With hybrid DFT (HSE06), we obtain for half-Heusler TiRhSb [F-43m] a computed least direct gap of 2.38 eV and a computed band gap with spin-orbit coupling of 1.43 eV.

Calculations on Cu_Zn in InZnAsSe [R3m] with r²SCAN+rVV10, against HSE06's band edges yield a defect's deepest level, from the nearer band edge of 0.30 eV and a Cu's acceptor level above the valence-band top of 0.30 eV.

With DFT (r2SCAN), we obtain for titanium(II) fluoride (TiF2) [Pnma] a volume of 14 Å³ per atom. Experimentally, TiF2 (Fm-3m) has a volume of 11.42 Å³/atom (diffraction).

Calculations on interstitial H in CuHg2Be2GaTe6 [P21] with the study of a defect (r²SCAN+rVV10, against HSE06's band edges) yield a defect's formation energy in mid-gap, under the growth that favours it of 1.43 eV.